Calculated properties

Calculations on MgNiCrO$_{4}$ (P4$_{1}$22) with r2SCAN+U yield a B$_{0}$ of 177 GPa.
Calculations on Ta7Nb12N20 (P-6m2) with r²SCAN yield a B$_{0}$ of 340 GPa.
With r2SCAN+rVV10, we obtain for Na$_{2}$LiBa$_{4}$AgTe$_{4}$F$_{4}$(102) (P222) a γ$_{surf}$ of 0.56 J m⁻².
Calculations on CaF$_{2}$ (Fm$\bar{3}$m) with r2SCAN+rVV10 yield a density of 3.26 g/cm^3, a decomposition energy ΔE$_{d}$ (compound minus competing phases) of -1358 meV/atom and a crystal binding energy relative to isolated atoms of 5.62 eV per atom. Measurements on it find a density of 3.18 g/cm³ (natural) and a cohesive energy of 1548 kJ/mol, or 5.348 eV per atom.
Calculations on ErMo$_{15}$C$_{8}$ (P1) with PBEsol yield a B$_{0}$ of 292 GPa.
With r²SCAN, we obtain for LiGdSi2N4 (I-4) a shear modulus of 80 GPa and a Young's modulus E of 203 GPa.
Calculations on Li$_{2}$Ca$_{5}$(CO$_{3}$)$_{6}$·2H$_{2}$O (P2$_{1}$/c) with HSE06+D3 yield a calculated band gap E$_{g}$ of 6.55 eV.
With a search for surface states (r2SCAN+rVV10), we obtain for MgIn$_{2}$Te$_{4}$ (I$\bar{4}$) (remark: may differ on a face or cut of like energy) a calculated band gap of the surface at the semilocal level of 1.20 eV.
With mBJ, we obtain for MgZnTe2 (R3m) a mBJ-calculated energy gap E$_{g}$ of 2.49 eV.
Calculations on LaBi$_{5}$Se$_{4}$S$_{4}$(0001) (R$\bar{3}$m) with r²SCAN yield a molecular H$_{2}$O adsorption energy (DFT, r2SCAN) of -0.67 eV.
With r2SCAN+rVV10, we obtain for the (10-11) surface of Ag2Cu2Te3I2 (P-3m1) (remark: perhaps lowered by a distortion) a γ$_{surf}$ of 0.20 J m⁻².
Calculations on Ir$_{6}$Pt$_{2}$B$_{8}$IBr$_{2}$ (P$\bar{1}$) with r²SCAN yield a decomposition energy ΔE$_{d}$ (compound minus competing phases) of 43 meV/atom.
With r²SCAN, we obtain for Mg$_{3}$Zn$_{5}$Pt$_{4}$O$_{16}$(001) (P2/m) a γ$_{surf}$ of 1.47 J m⁻².
Calculations on Ti$_{2}$RuOs (Fm$\bar{3}$m) with r²SCAN yield a B$_{0}$ of 247 GPa.
With an optimally tuned hybrid with spin-orbit coupling, we obtain for RbAgIn$_{2}$O$_{4}$ (P$\bar{3}$m1) a calculated band gap E$_{g}$ of 2.51 eV.
Calculations on HfMn$_{6}$Sn$_{6}$ (P6/mmm) with r²SCAN yield a largest atomic magnetic moment of 3.59 μB, a magnetic polarization J of 0.00 T, a magnitude of the spin polarization at the Fermi level of 0.00 % and an energetic preference for ferromagnetism over the lowest-lying alternative ordering of -30 meV per magnetic atom. In the lab, it shows an ordered moment of 2.18 μB (powder, for Mn, 2 K, neutron diffraction).
With r2SCAN+rVV10, we obtain for LaRu2Si2 (I4/mmm) a B$_{0}$ of 132 GPa.
Calculations on γ-MoC with r²SCAN yield an enthalpy of formation of -0.16 eV per atom. In the lab, it shows a formation enthalpy of -8.4 kJ/mol (simple hexagonal, 298 K).
With r2SCANh, we obtain for SrMg$_{2}$P$_{2}$ (P$\bar{3}$m1) a magnetization M of 0.00 μ_B/atom.
With r²SCAN, we obtain for AgSc$_{15}$O$_{16}$(SeO$_{3}$)$_{8}$ (P1) a largest atomic magnetic moment of 0.74 μB.
Calculations on YScAl (P6$_{3}$/mmc) with r²SCAN yield a density of 3.70 g/cm^3, a decomposition energy ΔE$_{d}$ (compound minus competing phases) of 21 meV/atom, a crystal binding energy relative to isolated atoms of 4.25 eV per atom and a Fermi-level density of states of 0.98 per eV per atom.
Calculations on YNi$_{3}$P$_{3}$(109) (I4/mmm) (ISPIN = 1) with PBEsol yield an electron work function of 4.29 eV.
Calculations on Nd$_{3}$Ac$_{5}$O$_{12}$(02$\bar{2}$1) (P3m1) with r²SCAN yield a γ$_{surf}$ of 0.79 J m⁻².
Calculations on MgHgTe$_{2}$(10$\bar{1}$7) (R$\bar{3}$m) with r2SCAN+rVV10 (remark: perhaps lowered by a distortion) yield a γ$_{surf}$ of 0.25 J m⁻².
With r²SCAN, we obtain for BiGeTaO6 (P312) a density of 8.10 g/cm^3, a decomposition energy ΔE$_{d}$ (compound minus competing phases) of 60 meV/atom and a crystal binding energy relative to isolated atoms of 5.63 eV per atom.
Calculations on BeSi$_{2}$B$_{2}$ (P6$_{3}$mc) with HSE06 yield a calculated band gap E$_{g}$ of 0.76 eV.
Calculations on Ag$_{7}$MnHfV$_{7}$F$_{48}$ (C2/m) with r2SCANh yield an enthalpy of formation of -2.69 eV per atom.
With rev-vdW-DF2, we obtain for ScSe$_{3}$ (Cmcm) a magnetization M of 0.00 μ_B/atom.
With r2SCAN+rVV10, we obtain for La$_{2}$Pt$_{2}$In(211) (P4/mbm) an electron work function of 3.22 eV.
Calculations on LuBi$_{3}$O$_{6}$ (Cm) (ISPIN = 1) with r2SCAN+U yield a density of 9.12 g/cm^3.
With r2SCAN+rVV10, we obtain for Sn$_{3}$O$_{4}$F$_{4}$ (P2$_{1}$/c) a volume per atom of 12.5 Å³ per atom.
Calculations on CuAl$_{5}$Te$_{8}$ (C2) with r2SCAN+rVV10 yield a volume per atom of 30.2 Å³ per atom.